DFT results

With WC, we obtain for NbMoNi₆ (space group P2₁/m, monoclinic) ((2,2) superlattice) a density of states N(E) averaged over approximately EF ± 0.4 eV of 0.783 states/eV per atom.
With DFT-PBE, we obtain for In₂Al₂P₂BiSb (space group Pm, monoclinic) ((3,3) superlattice) a density of states N(E) averaged over approximately EF ± 0.4 eV of 0.177 states/eV per atom.
With DFT-r2SCAN, we obtain for CoPd (space group R3̄m, rhombohedral) ((1,1) superlattice) a density of states N(E) averaged over approximately EF ± 0.4 eV of 1.036 states/eV per atom, a spin polarisation in the vicinity of the Fermi level of -72.99 % and a largest single-site spin moment (m_max) of 2.102 Bohr magnetons. Experiment gives Co0.5Pd0.5 (alloy, Fm-3m) an ordered moment of 1.97 μB (for Co, magnetic diffuse neutron scattering).
With DFT-PBEsol, we obtain for HfV₂TiSi₈ (space group Amm2, orthorhombic) a density of states N(E) averaged over approximately EF ± 0.4 eV of 0.511 states/eV per atom.
Calculations on YRhAs (space group I4₁md, tetragonal) with DFT-PBEsol yield a density of states N(E) averaged over approximately EF ± 0.4 eV of 0.507 states/eV per atom.
Calculations on A15 Nb₃Al (space group Pm3̄n, cubic) with LAK yield a density of states N(E) averaged over approximately EF ± 0.4 eV of 1.157 states/eV per atom.
Calculations on FePt2Ni (space group Pmmm) with AM05 yield a density of states N(E) averaged over approximately EF ± 0.4 eV of 1.105 states/eV per atom, a spin polarisation in the vicinity of the Fermi level of -25.17 % and a largest single-site spin moment (m_max) of 2.916 Bohr magnetons.
Calculations on AgPt (space group Pmmm) (3 + 3 superlattice) with DFT-PBEsol yield a density of states N(E) averaged over approximately EF ± 0.4 eV of 0.706 states/eV per atom, a directionally averaged bare plasma frequency of 5.387 eV and a mean ρ0 × λ over crystal directions of 9.265 10⁻¹⁶ Ω m².
Calculations on TaWSe4 (space group P-6m2) with PBE+D3(BJ) yield a density of states N(E) averaged over approximately EF ± 0.4 eV of 0.364 states/eV per atom.
With DFT-PBEsol, we obtain for Ag₄CoCuSn₂ (space group Pm, monoclinic) ((2,2) superlattice) a density of states N(E) averaged over approximately EF ± 0.4 eV of 0.527 states/eV per atom, a spin polarisation in the vicinity of the Fermi level of -41.86 % and a largest single-site spin moment (m_max) of 1.345 Bohr magnetons.
With DFT (LDA), we obtain for Pt₂NiPdSi₂ (space group P4̄m2, tetragonal) ((2,2) superlattice) a density of states N(E) averaged over approximately EF ± 0.4 eV of 0.410 states/eV per atom.
Calculations on Pd₂GeSi (space group Pmn2₁, orthorhombic) with DFT (LDA) yield a density of states N(E) averaged over approximately EF ± 0.4 eV of 0.266 states/eV per atom.
Calculations on bcc Cr with DFT-PBEsol yield a density of states N(E) averaged over approximately EF ± 0.4 eV of 0.740 states/eV per atom, a directionally averaged bare plasma frequency of 7.357 eV and a mean ρ0 × λ over crystal directions of 5.707 10⁻¹⁶ Ω m².
Calculations on Nb₂MoWS₂Se₆ (space group Pm, monoclinic) ((2,2) superlattice) with GFN1-xTB (tight binding) yield a density of states N(E) averaged over approximately EF ± 0.4 eV of 0.552 states/eV per atom.
With MS2, we obtain for MnP-type PdGe (space group Pnma, orthorhombic) a density of states N(E) averaged over approximately EF ± 0.4 eV of 0.288 states/eV per atom.
Calculations on Nb₄CNO₂ (space group R3̄m, rhombohedral) ((1,1) superlattice) with WC yield a density of states N(E) averaged over approximately EF ± 0.4 eV of 0.440 states/eV per atom.